Simulation summary

| Compound | Symmetry | Case | Functional | Remark | Result | experiment |
|---|---|---|---|---|---|---|
| wurtzite aluminum monophosphide | - | Te replacing P, doped with 4.17% tellurium | MS2 | - | theoretical widest gap near the Fermi level 2.258 eV; theoretical gap between filled and empty levels 0.000 eV | undoped AlP (F-43m): band gap 2.45 eV (300 K, indirect absorption edge) |
| hafnium(IV) selenide (HfSe2) | - | 2D slab, -0.8% in-plane biaxial strain | DFT-PBE | - | theoretical widest gap near the Fermi level 0.369 eV; theoretical gap between filled and empty levels 0.369 eV | - |
| orthorhombic Sr3CaHF7 | Amm2, No. 38 | neutral missing F atom (site 4 of 5), 24 atoms/cell | DFT-PBEsol | - | theoretical widest gap near the Fermi level 3.188 eV; theoretical gap between filled and empty levels 0.589 eV | - |
| monoclinic Al3SbP2 | Cc, No. 9 | neutral Sb-on-Al antisite (site 1 of 3), 36 atoms/cell | DFT (LDA) | - | theoretical widest gap near the Fermi level 0.364 eV; theoretical gap between filled and empty levels 0.000 eV | - |
| trigonal MgZnSe2 | P3m1, No. 156 | neutral missing Mg atom (site 3 of 3), 36 atoms/cell | HSEsol | doubtful: the moment doesn't fit the electron count, so bands are partly filled on this k-mesh | theoretical widest gap near the Fermi level 1.862 eV; theoretical gap between filled and empty levels 0.000 eV; net spin moment of the cell 1 μB; largest spin moment on one atom 0.408 μB | - |
| rhombohedral GaIn3O6 | R3, No. 146 | Si replacing Ga, 1 of 4 replaced | DFT-PBEsol | - | theoretical widest gap near the Fermi level 1.192 eV; theoretical gap between filled and empty levels 0.000 eV | - |
| tetragonal HfZrGe2O8 | I-4, No. 82 | - | DFT-PBEsol | - | theoretical widest gap near the Fermi level 3.934 eV; theoretical gap between filled and empty levels 3.934 eV | - |
| rhombohedral Y2ScAlN4 | R3m, No. 160 | - | r2SCAN+D3(BJ)-ATM | - | theoretical widest gap near the Fermi level 0.449 eV; theoretical gap between filled and empty levels 0.449 eV | - |
| Rb2Mg2SbBi | P4mm | - | HSE06@PBE | - | theoretical widest gap near the Fermi level 1.318 eV; theoretical gap between filled and empty levels 1.318 eV | - |
| Ga3AlN4 | Cm | - | PBE0 | - | theoretical widest gap near the Fermi level 4.457 eV; theoretical gap between filled and empty levels 4.457 eV | Al0.25Ga0.75N (alloy): optical gap 4.2 eV (film, nanostructure, 10 K, approximate absorption edge, waveguide layer in GaN quantum dot heterostructure, photoluminescence excitation) |
| orthorhombic Cd2GaTaP4 | Pmm2, No. 25 | - | HSE03 | - | theoretical widest gap near the Fermi level 0.551 eV; theoretical gap between filled and empty levels 0.551 eV | - |
| Ge4Te3Se | - | Sb replacing Te (site 2 of 2) in a sheet, doped with 16.7% antimony | HSEsol | - | theoretical widest gap near the Fermi level 0.750 eV; theoretical gap between filled and empty levels 0.000 eV | - |
| Rb4AgFeF8 | C2/m | - | DFT (r2SCAN) | not the ground state; doubtful: the moment doesn't fit the electron count, so bands are partly filled on this k-mesh | theoretical widest gap near the Fermi level 0.650 eV; theoretical gap between filled and empty levels 0.000 eV | - |
| rhombohedral MoSSe | R3m, No. 160 | biaxially strained by -3% in the ordered crystal's own (0001) plane | PW91 | - | theoretical widest gap near the Fermi level 0.776 eV; theoretical gap between filled and empty levels 0.776 eV | MoSSe (P3m1): optical gap 1.68 eV (film, 1 layer, photoluminescence) |
| rock salt scandium(III) nitride | - | neutral missing N atom, 32 atoms/cell | RPBE | - | theoretical widest gap near the Fermi level 0.299 eV; theoretical gap between filled and empty levels 0.000 eV | undoped ScN (Fm-3m): band gap 0.9 eV |
| InGaAl4N6 | Cm | S substituting for N (site 5 of 6), 16.7% S | hybrid DFT (HSE06) | doubtful: the moment doesn't fit the electron count, so bands are partly filled on this k-mesh | theoretical widest gap near the Fermi level 1.413 eV; theoretical gap between filled and empty levels 0.000 eV; net spin moment of the cell 0.747 μB; largest spin moment on one atom 0.126 μB | - |